Computed values

r2SCAN+D4 predicts that Y2Ge2Te5 (P-3m1, #164) has a net magnetic moment μ of 0.00 μB/atom.

r2SCAN+rVV10 gives a (0001)-oriented ordered WTe0.5Se1.5 surface (P-6m2, #187) a γ_surf of 0.19 J/m2.

r2SCAN+rVV10 gives NbAlCl8 (C2/c, #15) a cell volume per atom of 24.2 Å3/atom.

DFT (PBEsol) predicts that Pd16Se7 (I-43m, #217) has a cell volume per atom of 16.5 Å3/atom.

r2SCAN+rVV10 gives Lu3TbBr6 (P2/m, #10) a shear modulus of 12 GPa and a Young's modulus of 29 GPa.

r2SCAN+rVV10 gives InCsF3 (Fm-3m, #225) an EST(h⁺) of 1.22 eV and a depth of the in-gap state of the self-trapped hole of 2.50 eV.

DFT (r2SCAN) gives Ti2Rb2O5 (Cmce, #64) a calculated density of 2.97 g/cm3, an energy relative to competing phases of 48 meV/atom and a cohesive energy (E_coh) of 5.64 eV/atom.

DFT (r2SCAN) gives RbBiTe2 (R-3m) a cell volume per atom of 39.2 Å3/atom.

DFT (r2SCAN) gives Ag2CuTi (P4/nmm, #129) a net magnetic moment μ of 0.00 μB/atom.

DFT (r2SCAN) gives a (001)-oriented Sr3AsN surface (Pnma, #62) a γ_surf of 0.70 J/m2.

r2SCAN+rVV10 gives Y6MoH6O6 (R-3) a DOS effective mass of electrons mde of 1.36 m_e, a valence-band DOS effective mass of 12.17 m_e, a minimum energy separation to the next conduction band for states near the CBM of 0.90 eV, a m*e along the lightest axis of 0.48 m_e, a maximum directional electron effective mass of 2.32 m_e and an energy separation between the CBM and the opposite-spin conduction band edge of 0.00 eV.

DFT (r2SCAN) gives a (210)-oriented beta-MnB surface an O adsorption energy (r2SCAN) of -1.01 eV.

DFT (r2SCAN) gives a (10-17)-oriented AlCoMo4Ti2 surface (R-3m, #166) a work function φ of 3.98 eV.

hybrid DFT (HSE06) predicts that Sn3O4 (P42/mbc, #135) has a calculated electronic band gap of 2.36 eV. In the lab, Sn3O4 (phase not stated) shows a band gap of 2.9 eV (approximate value).

r2SCAN+U gives Ir2Mo3O12 (P213) a K0 of 75 GPa.

DFT (r2SCAN) gives the neutral S vacancy in CuRa4AsS3 (P4/nmm, #129) a ΔM_tot per vacancy of 0.00 μB.

r2SCAN+rVV10 gives a (0001)-oriented PdCo2Te6 surface (P-31m, #162) (non-spin-polarized) a work function φ of 5.04 eV.

DFT (r2SCAN) predicts that a (110)-oriented NbBiBa2O6 surface (Cmc21, #36) has a γ_surf of 0.52 J/m2.

DFT (r2SCAN) predicts that Y2Na2B2TeO10 (P21/c, #14) has a cell volume per atom of 12.1 Å3/atom. Experimentally, it has a volume of 12.00 Å³/atom (293 K, diffraction).

DFT (r2SCAN) gives Rh4CoFe3 (P4/mmm, #123) a calculated density of 9.94 g/cm3, an energy relative to competing phases of 0 meV/atom, a cohesive energy (E_coh) of 5.24 eV/atom and an electronic density of states at the Fermi level N(EF) of 0.51 per eV per atom.

r2SCAN+rVV10 predicts that HfGeSe3 (Pnma, #62) has a calculated density of 6.24 g/cm3, an energy relative to competing phases of 14 meV/atom and a cohesive energy (E_coh) of 4.78 eV/atom.

DFT (r2SCAN) predicts that Ti5B2O3 (Cmmm, #65) has a cell volume per atom of 10.0 Å3/atom.

DFT (r2SCAN) predicts that a (312)-oriented Hg3AuPd4 surface (P4/mmm, #123) has a work function φ of 4.60 eV.

DFT (r2SCAN) predicts that ThCeN2 (R-3m, #166) has a formation energy per atom of -1.72 eV/atom.

DFT (r2SCAN) gives LiEuN (P42/mmc) a maximum magnetic moment on an individual atom of 6.57 μB, a magnetization of 1.65 T, an absolute value of the spin polarization at EF of 94 % and an energy of the lowest non-ferromagnetic order relative to the ferromagnetic state of 37 meV per magnetic atom.

DFT (r2SCAN) gives a (001)-oriented AlYO3 perovskite surface a γ_surf of 1.81 J/m2.

DFT (r2SCAN) predicts that Ca2BN2H (Pnma, #62) (gap: HSE06, wavelength: 589, thickness: 500) has a calculated Kane energy EP of the lowest direct interband transition of 0.01 eV.

r2SCAN+rVV10 predicts that ZnRh2Sr2 (P-3m1, #164) has a net magnetic moment μ of 0.00 μB/atom.

DFT (r2SCAN) predicts that In3SbO7 (P-1, #2) has a calculated density of 7.14 g/cm3 and a cohesive energy (E_coh) of 4.43 eV/atom.

DFT (r2SCAN) predicts that RhLa3O7 (Cmcm, #63) has a cell volume per atom of 14.4 Å3/atom.

DFT (r2SCAN) gives NbSc4Sr2Ba3O13 (P2/m, #10) (remark: the magnetic order is undecided) a net magnetic moment μ of 0.04 μB/atom.

DFT (r2SCAN) predicts that a (110)-oriented Al3W2Si surface (C2221, #20) has a work function φ of 4.14 eV.